Calculated properties

When unstrained CV2 (Pbcn) is measured, the volume is 10.99 Å³/atom (diffraction). At the LDA level, trigonal CV2 (P-3m1, no. 164) (uniaxially strained by +2.4% along [11-20]) shows a V/N of 10.3 A^3/atom.

In experiments on ScP (Fm-3m), the volume is 18.74 Å³/atom (diffraction). According to PET-OMat-S (machine-learned potential), rock-salt ScP (Fm-3m, no. 225) has a V/N of 18.8 A^3/atom.

According to PBEsol, In3Al3N5Sb (Cm) has a calculated band-gap energy of 0.00 eV.

At the r2SCAN level, MgCdZnTe3 (P63mc) (remark: without LO-TO splitting) shows a top zone-centre optical mode of 282 1/cm.

According to HSE06, orthorhombic TaCs3S2Se2 (Fmm2, no. 42) (under biaxial strain of +1% in the (001) plane) (remark: without LO-TO splitting) has a top zone-centre optical mode of 436 1/cm.

According to MACE-MPA-0 (machine-learned potential), HgBiOSe (C2) (remark: doubtful) has a G_VRH of 9.31 GPa, a Hill-averaged Young's modulus of 24.96 GPa, an isotropic Poisson ratio (VRH) of 0.340, an isotropic aggregate V_P of 2.152 km/s, a shear sound speed (polycrystalline) of 1.059 km/s and an elastic Debye temperature θ_D of 120.7 K.

At the GW (G₀W₀@r2SCAN) level, monoclinic In2SeS (P2/m, no. 10) shows a calculated direct band gap of 2.492 eV.

At the BEEF-vdW level, ScPdAg (I4mm) shows a formation energy from the elements of -0.56 eV per atom.

At the HSE06 level, trigonal SnSi3 (P3m1, no. 156) (uniaxially strained by -2% along [0001]) shows a calculated direct band gap of 0.551 eV.

According to r2SCAN+SOC, tetragonal Mo4Zr3HfN4 (I4mm, no. 107) has an average DOS within approximately ±0.4 eV of the Fermi level of 0.396 states/eV per atom.

According to r2SCAN, tetragonal Hg4MgO5 (I4/m, no. 87) has a formation energy from the elements of -0.75 eV per atom.

At the MS0 level, triclinic Rh2TaHf (P-1, no. 2) shows a formation energy from the elements of -0.69 eV per atom.

At the LDA level, V2Pb (I4/mmm) (remark: without LO-TO splitting) shows a top zone-centre optical mode of 263 1/cm.

At the r2SCAN+D3(BJ) level, trigonal TiKCsF6 (P312, no. 149) shows a V/N of 21.2 A^3/atom.

At the r2SCAN+D3(BJ) level, Mg5InZn (P4/mmm) shows a V/N of 21.6 A^3/atom.

At the PET-OMAD-S (machine-learned potential) level, MgZnIn4O8 (F-43m) shows an isotropic aggregate V_P of 5.722 km/s, a shear sound speed (polycrystalline) of 2.801 km/s and an elastic Debye temperature θ_D of 400.7 K.

As measured, WTe2 (orthorhombic, Pmn21) has a density of 9.51 g/cm³. According to r2SCAN+rVV10, rhombohedral WTe2 (R3m, no. 160) has an a of 3.549 Å, a cell length c of 21.50 Å, a density ρ of 9.329 g/cm^3, an average nearest-neighbor distance of 2.726 Å and a min. NN distance for W of 2.726 Å.

At the SevenNet-l3i5 (machine-learned potential) level, monoclinic CdZnMg2Te4 (Pm, no. 6) (under biaxial strain of -1.2% in the (001) plane) shows an energy difference ΔE with respect to the unstrained lattice of 1.641 meV per atom and a direction-averaged in-plane stress σ_ip (positive for tension) of -0.649 GPa.

According to PBEsol+D3(BJ), cubic HgMg3Se4 (P-43m, no. 215) (under biaxial strain of +0.8% in the (111) plane) has an energy difference ΔE with respect to the unstrained lattice of 0.843 meV per atom and a direction-averaged in-plane stress σ_ip (positive for tension) of 0.624 GPa.

According to r2SCAN, tetragonal SrFI (P4/nmm, no. 129) has a formation energy from the elements of -3.23 eV per atom.

At the HSE06 level, rhombohedral KRbF2 (R-3m, no. 166) shows a calculated band-gap energy of 7.82 eV.

According to rVV10, Ge2Sn2S3Te (Amm2) has a formation energy from the elements of -0.34 eV per atom.

At the MACE-MPA-0 (machine-learned potential) level, monoclinic Ge3Se2Te (P21/m, no. 11) (remark: doubtful: the cell's symmetry or starting geometry may have kept it from a lower structure) shows a V/N of 24.4 A^3/atom.

According to SG4, orthorhombic ZnCaSi (Imma, no. 74) (fixed CaAlSi cell) has an average DOS within approximately ±0.2 eV of the Fermi level of 0.364 states/eV per atom.